r²SCAN run on Mo1 W1 (Cmmm) finished: electronic density of states near the Fermi level (within about 0.2 eV) = 0.477 states/eV per atom, average electron speed at the Fermi level = 8.549 10⁵ m/s
PET-OMAD-S (machine-learned potential) run on Hf2 Rh1 (I4/mcm), (100)-plane biaxial strain: +2% finished: strain-induced change in total energy = 5.204 meV/atom, average in-plane normal stress (+ tensile, − compressive) = 2.387 GPa
LDA run on B1 N1 (Fmm2), -2% uniaxial strain parallel to [010] finished: calculated smallest direct gap = 4.351 eV [observed: B1 N1 (hexagonal (layered), P63/mmc): smallest direct gap = 6.42 eV (film, 300 K, photocurrent excitation spectroscopy)]
PBEsol+D3(BJ) run on InGaAs2 (C2), P-4m2 order finished: calculated energy band gap = 0.0 eV [observed: Ga0.5In0.5As (alloy, F-43m): band gap = 0.72 eV (polycrystal, 300 K, direct, n = 5e16 to 2.5e18 cm-3, photoconductivity)]
r2SCAN+rVV10 run on Al1 As2 Y1 (P4/mmm), constrained to the ScAlAs2 lattice (remark: doubtful) finished: electronic density of states near the Fermi level (within about 0.2 eV) = 0.175 states/eV per atom
RPBE run on Al1 In1 N2 (Cm), -3% uniaxial strain parallel to [100] finished: calculated energy band gap = 1.0 eV [observed: Al0.5In0.5N (alloy, wurtzite, P63mc): optical gap = 2.56 eV (film, sputtered on sapphire, degenerate n-type 10^20-10^21 cm-3, Burstein-Moss shifted)]
PET-OMat-S (machine-learned potential) run on Nb1 P2 Ta1 (P-6) (remark: without LO-TO splitting) finished: maximum zone-center phonon frequency (no LO-TO splitting) = 406 1/cm
PET-OMAD-S (machine-learned potential) run on Nb1 Ni2 Zr1 (Pm), -2.4% uniaxial strain parallel to [010] finished: mean atomic volume = 15 Å^3/atom
r²SCAN run on Co1 O4 Zn3 (Pm) finished: net spin moment = 0.0 Bohr magnetons per atom
GLLB-SC run on Al3 As1 Ga1 Sb3 (Cm), (100)-plane biaxial strain: -1% finished: harmonic mean of the directional hole effective masses = 0.190 m₀
r²SCAN run on Nb1 O8 Sc2 Ta1 (P2), -0.75% uniaxial strain parallel to [001] finished: unit-cell parameter a = 4.838 angstrom, b = 5.705 angstrom, c-axis lattice parameter = 5.076 angstrom, ρ_calc = 5.830 g/cc, average nearest-neighbor distance = 1.949 angstrom, shortest bond length from O to its first coordination sphere = 1.878 angstrom
LDA run on Mg1 S1 (P63mc), (0001)-plane biaxial strain: -1.2% finished: strain perpendicular to the (0001) plane = 1.137 %
PET-MAD-S 1.6 (machine-learned potential) run on Mg1 O2 Zn1 (R-3m) finished: relative energy E_rel (reference: C2/m structure) = 1.38 meV/atom
PBEsol run on Cl4 Cu1 Rb2 (Cmce), (001)-plane biaxial strain: +2% finished: maximum spin magnetic moment on a single atom = 0.497 μB, strain-induced change in total energy = 2.125 meV/atom, average in-plane normal stress (+ tensile, − compressive) = 0.667 GPa
PET-OMat-S (machine-learned potential) run on Co6 Ni1 Rh1 (Pm) finished: E_form = 0.0 eV atom⁻¹
LDA run on N2 O1 Ti1 Zr1 (Cc) finished: calculated energy band gap = 1.6 eV
LDA+U run on calcite-type CrBO3 finished: net spin moment = 0.6 Bohr magnetons per atom
SCAN run on zinc-blende GaAs (F-43m) finished: mean atomic volume = 23 Å^3/atom [observed: volume = 22.59 Å³/atom (diffraction)]
SevenNet-0 (machine-learned potential) run on Ni1 O1 (P42/mmc) finished: lowest ω_opt(Γ) (< 0 if imaginary) = -270.2 1/cm
rSCAN run on Mg1 O4 Sc2 (I4/mmm), constrained to the MgY2O4 lattice finished: harmonic mean of the directional hole effective masses = 1.193 m₀
PET-MAD-S 1.6 (machine-learned potential) run on Sr2TiNbO6 (P4/mmm), +2.4% biaxial strain in the (100) plane finished: mean atomic volume = 13 Å^3/atom
MACE-MPA-0 (machine-learned potential) run on perovskite-type LaRh3B, +0.75% uniaxial strain parallel to [001] finished: lowest ω_opt(Γ) (< 0 if imaginary) = 98.65 1/cm
GW (G₀W₀@PBE) run on B1 In1 N2 (P3m1) finished: calculated smallest direct gap = 1.523 eV
PBEsol run on C1 In2 S1 (P3m1) (remark: doubtful) finished: C44 = 19.43 GPa, Poisson's ratio (Hill) = 0.316, longitudinal sound velocity v_l (polycrystalline) = 4.549 km s⁻¹, transverse wave speed c_T in a polycrystalline solid = 2.359 km s⁻¹, Debye temperature from elastic constants = 286.8 K
LDA run on As2 O1 Sr4 (I4/mmm) finished: mean atomic volume = 26 Å^3/atom
PET-OMat-S (machine-learned potential) run on Fe2 Mn3 Ni5 (P4/mmm) finished: E_form = 0.0 eV atom⁻¹
MACE-MPA-0 (machine-learned potential) run on La1 Nb1 O6 Sr2 (Amm2) finished: E_form = -3.0 eV atom⁻¹
r2SCAN+rVV10 run on Sb2SeTe2 (R-3m), on the lattice of Ga2SeTe2 (remark: doubtful) finished: electronic density of states near the Fermi level (within about 0.2 eV) = 0.054 states/eV per atom
PBEsol run on Mo7 W1 (Im-3m), uniaxially strained by -3% along [001], zero transverse strain finished: strain-induced change in total energy = 24.21 meV/atom, uniaxial normal stress (compression negative) = -16.78 GPa
PBEsol run on Tl2Cd2CuO6 (I4/mmm) finished: electronic density of states near the Fermi level (within about 0.4 eV) = 0.127 states/eV per atom
PET-MAD-S 1.6 (machine-learned potential) run on Hf1 O4 Ta1 (R-3m) finished: mean atomic volume = 10 Å^3/atom
PBE run on B6 Ce1 (Pm-3m), +1% uniaxial strain parallel to [111] (remark: without LO-TO splitting) finished: maximum zone-center phonon frequency (no LO-TO splitting) = 1294 1/cm [observed: unstrained B6 Ce1 (Pm-3m): highest zone-centre phonon = 1271 cm⁻¹ (single crystal, 300 K, Raman scattering)]